Simulation summary

Task: estimate the TM result for a neutral Ag interstitial in KAgCl3 [C2/c] (30-atom cell, from the pure elements) (remark: doubtful: it includes the strain energy of another functional's geometry).
Answer: formation energy E_f -0.10 eV

Task: estimate the SG4 result for a (001)-oriented film of LaIr4Ge6 (thickness: approx. 9 Å, indexing: ordered cell, substitution: Si for outermost Ge).
Answer: average DOS within approximately ±0.2 eV of the Fermi level 0.309 states/eV per atom

Q: What does r²SCAN give for LaScPt2Zn (100) [I-4m2, No. 119] (slab thickness = 4.1 Å)?
A: The average distance from each atom to its closest neighbor is 2.617 angstrom, the distance between the top and bottom atomic planes of the slab is 2.439 angstrom and the smallest interatomic separation is 2.516 angstrom.

Q: What does LDA give for the neutral W vacancy (16-fold site) in V9W4 [R-3m, No. 166] (vanadium-rich, 52 atoms/cell) (remark: doubtful: it includes the strain energy of another functional's geometry)?
A: The formation energy E_f is 6.00 eV.

Task: estimate the LDA (VWN) result for ordered ZrS1.75Se0.25 [Cm, No. 8].
Answer: computed energy band gap 0.78 eV

Q: What does GGA-PBEsol give for a substitutional Hf impurity at the Sc site in ScZrRuCo [P4mm, No. 99] (1/8 substitution)?
A: The substitution energy is -0.14 eV.

Q: What does r²SCAN give for Sc substituting for Y in MgYCu2 [Fm-3m] (1 in 8)?
A: The unit-cell edge length a is 6.585 angstrom, the doped-site bond distance d_avg, averaged over the 8 nearest neighbours is 2.721 angstrom and the lattice volume change on a per-atom basis is -1.404 %.

Task: estimate the r²SCAN result for a (110)-oriented film of AgIn5 (roughly 9 Å in thickness, outermost In sites occupied by Zn) (remark: doubtful).
Answer: average DOS within approximately ±0.2 eV of the Fermi level 0.367 states/eV per atom

Q: What does Stillinger-Weber (force field) give for Zn3SSeTe [Imm2, No. 44]?
A: The compression modulus is 86 GPa.

Task: estimate the WC result for the (110) surface of CoPtCu [P4mm] (3.8 Å film) (remark: doubtful: it includes the strain energy of another functional's geometry).
Answer: surface formation energy 2.46 J m⁻²

Q: What does PET-OMat-S (machine-learned potential) give for In3Ga3Al2P2As6 [C2, No. 5]?
A: The compression modulus is 59 GPa.

Task: estimate the SevenNet-0 (machine-learned potential) result for Y2IrSi2 [P4/mbm].
Answer: formation energy -0.93 eV atom⁻¹

Q: What does GGA-PBEsol give for a neutral Pt antisite on the Rh site in Y5Rh2Pt [Fmmm, No. 69] (32-atom supercell)?
A: The average DOS within approximately ±0.4 eV of the Fermi level is 0.855 states/eV per atom.

Task: estimate the HISS result for ordered In0.75Al0.25As (11-20) [P3m1, No. 156] (slab thickness = 6.3 Å).
Answer: EA 4.09 eV

Task: estimate the r2SCAN+SOC result for the (001) surface of TaTi4C5 [I4/m] (8.7 Å film).
Answer: E_vac − EF 4.12 eV

When Na3Ca3InP4 (P63mc) is measured, a = 9.358, c = 7.148 Å (200 K, diffraction).
Q: What does r²SCAN give for Na3Ca3InP4 [P63mc]?
A: The unit-cell edge length a is 9.355 angstrom and the lattice parameter c is 7.104 angstrom.

Q: What does LDA give for a substitutional K impurity at the Rb site in RbH3O2 [Cmc21, No. 36] (1/6 substitution) (remark: doubtful: it includes the strain energy of another functional's geometry)?
A: The substitution energy is -0.04 eV.

Q: What does r²SCAN give for a two-dimensional crystal of ZrSn2S2Se4 (remark: doubtful)?
A: The E_vac − E_VBM is 6.37 eV.

Task: estimate the r²SCAN result for PbAl2SnO6 [Amm2].
Answer: formation energy -2.30 eV atom⁻¹

Q: What does GGA-PBEsol give for Ag2Cu3 (10-11) [R-3m, No. 166] (slab thickness = 7.0 Å)?
A: The computed energy band gap is 0.00 eV.

Q: What does HSE give for Ti4AgZn (110) [P4/mmm, No. 123] (slab thickness = 8.3 Å) (remark: doubtful: it includes the strain energy of another functional's geometry)?
A: The surface formation energy is 2.19 J m⁻².

Q: What does HSE give for the (11-20) surface of RuTlF6 [R-3m] (11.6 Å film)?
A: The average distance from each atom to its closest neighbor is 1.995 angstrom, the distance between the top and bottom atomic planes of the slab is 10.48 angstrom and the smallest interatomic separation is 1.839 angstrom.

Task: estimate the SOGGA result for a substitutional Cr impurity at the Al site (4-fold site) in mullite-type Bi2Al4O9 (1/8 substitution).
Answer: net spin magnetisation per cell 2.999 Bohr magnetons and max. atomic spin moment ms 2.590 Bohr magnetons

Task: estimate the GGA-PBEsol result for CuInSeS [Cc, No. 9].
Answer: compression modulus 69 GPa

Task: estimate the r2SCAN+SOC result for Ba2SnBi2 [P4/mbm] (remark: doubtful).
Answer: average DOS within approximately ±0.2 eV of the Fermi level 0.445 states/eV per atom

Task: estimate the SOGGA result for Sr3Cr2O8 (100) [C2, No. 5] (slab thickness = 12.9 Å).
Answer: E_vac − EF 2.96 eV

Q: What does HSE give for YAuO (100) [P4/nmm, No. 129] (slab thickness = 7.6 Å)?
A: The EA is 3.12 eV.

Task: estimate the PET-OMat-S (machine-learned potential) result for a substitutional Ag impurity at the Ru site in Ti6RuCo3Cu2 [P4mm, No. 99] (1/4 substitution).
Answer: substitution energy 2.20 eV

Q: What does r²SCAN give for Ag3SbO4 [P-43n, No. 218]?
A: The calculated density is 6.863 g/cm^3, the average distance from each atom to its closest neighbor is 2.075 angstrom and the unit-cell edge length a is 6.270 angstrom.

Q: What does r2SCAN+SOC give for a neutral He interstitial defect in LaHfGe3 [P63/mmc, No. 194] (30-atom cell, chemical potentials of the pure elements) (remark: doubtful: it includes the strain energy of another functional's geometry)?
A: The formation energy E_f is 2.37 eV.

Q: What does LDA give for the neutral N vacancy (site 7 of 8) in In2GaAl5N8 [Cm, No. 8] (32-atom supercell)?
A: The computed largest gap near EF is 1.663 eV and the computed electronic gap between occupied and empty levels is 0.000 eV.

Q: What does r2SCAN+SOC give for MgPd2 (001) [Pnma, No. 62] (slab thickness = 16.2 Å)?
A: The average DOS within approximately ±0.2 eV of the Fermi level is 0.353 states/eV per atom.